Calculated properties

Experiment gives In0.5Ga0.5N (alloy, wurtzite, P63mc) a band gap of 1.75 eV (film, 295 K, optical absorption). Within HSE06@PBE, InGaN₂ (space group #156) ((0001) in-plane biaxial strain of +1.5%) is found to have a calculated Eg of 1.25 eV.
Within optB88-vdW, W₂Mo₂SeTe₇ (space group #156) is found to have a hole effective mass (harmonic mean over directions) of 1.197 m0.
PtNiGe₂ (space group #11) ((001) in-plane biaxial strain of +1.5%) was studied in PBEsol, where its V/N equals 14.9 Å³ per atom.
TaNbP₂ (space group #187) was studied in PBE, where its V/N equals 16.0 Å³ per atom.
Within CHGNet 0.3.0 (machine-learned potential), tricalcium tungstate (Ca₃WO₆) (space group #148) (biaxially strained by +2% in the (0001) plane, cell otherwise fixed) is found to have a strain energy per atom of 7.349 meV atom⁻¹ and an average in-plane normal stress (+ tensile, − compressive) of 3.975 GPa.
Within LDA, RuNiCu₂ (space group #123) is found to have a density of electronic states g(E) within roughly 0.2 eV on either side of the Fermi level of 1.440 states/eV per atom, an average vF of 2.069 10⁵ m/s, a spin polarisation near the Fermi level of -41.37 % and a largest local magnetic moment (spin contribution) of 0.674 Bohr magnetons.
When TeO2 (P212121) is measured, the volume is 15.23 Å³/atom (diffraction). Within PBE, tellurium(IV) oxide (TeO₂) (space group #19) (remark: doubtful: it relaxed to a cell whose proportions differ from the given one's by over 8%) is found to have a V/N of 15.7 Å³ per atom.
Within PBEsol, TaSiC2 (space group P63mc) is found to have a DOS at the Fermi level of 0.351 states/eV per atom.